## Mn4O3S3 (R32), +1.5% biaxial strain in the (0001) plane
HSEsol results
remark: doubtful: the step to a band edge, which was taken from another method's bands, may not hold here
calculated smallest direct gap: 1.066 eV

## SiO2 (Cc), -3.6% uniaxial strain along [010]
HSE06@PBE results
calculated smallest direct gap: 7.629 eV
experiment: unstrained SiO2 (P42/mnm): optical gap = 8.75 eV (single crystal, 290 K, optical absorption threshold)

## GeBi4Te7 (#164), ε_biax = +3% in the (0001) plane, all other strains zero
vdW-DF-cx results
calculated smallest direct gap: 0.386 eV
experiment: unstrained GeBi4Te7 (P-3m1): band gap = 0.22 eV (0 K, intrinsic conductivity against temperature)

## ZrSSe (#12)
r2SCAN+D3(BJ) results
calculated smallest direct gap: 0.760 eV

## BaF2 (#225), using the SrF2 cell parameters
PBEsol+SOC results
calculated smallest direct gap: 7.465 eV
experiment: unstrained BaF2 (fluorite, Fm-3m): smallest direct gap = 11.0 eV (single crystal, Γ15-Γ1 interband transition, above exciton peak, reflection spectra)

## NbNaO3 (#160), under uniaxial strain of +1.6% in the [0001] direction
GGA-PBEsol results
calculated smallest direct gap: 3.457 eV
experiment: unstrained NbNaO3 (Pbcm): smallest direct gap = 4.45 eV (295 K, spectroscopic ellipsometry)

## PbCsI3 (#38)
GGA-PBEsol results
calculated smallest direct gap: 1.328 eV

## Hf2ZrO6 (#21)
PW91 results
calculated smallest direct gap: 4.694 eV

## ZrSiO4 (#113)
r2SCANh results
calculated smallest direct gap: 4.134 eV

## TiO2 (#180), ε_biax = -4.5% in the (11-20) plane, all other strains zero
GFN1-xTB (tight binding) results
calculated smallest direct gap: 3.461 eV
experiment: unstrained TiO2 (anatase, I41/amd): smallest direct gap = 3.5 eV

## SnGeSeTe (Pmc21), +2% biaxial strain in the (100) plane
HSE03 results
calculated smallest direct gap: 1.041 eV

## Al5InSb6 (#25)
HSE06@PBE results
calculated smallest direct gap: 1.746 eV

## AlGaO3 (#8), (100) biaxial strain, ε = -1.5%
PBE0@PBE results
calculated smallest direct gap: 5.938 eV
experiment: AlGaO3 (alloy, R-3c): band gap = 6.45 eV (film, XPS energy-loss onset)

## Zn6S5Se (#115)
HSE06@PBE results
calculated smallest direct gap: 3.093 eV

## willemite-II Si3N4
r²SCAN results
calculated smallest direct gap: 4.886 eV
experiment: Si3N4 (Fd-3m): band gap = 4.85 eV (powder, soft X-ray emission and absorption)

## Re2AuCuO8 (#82)
HSE results
calculated smallest direct gap: 1.893 eV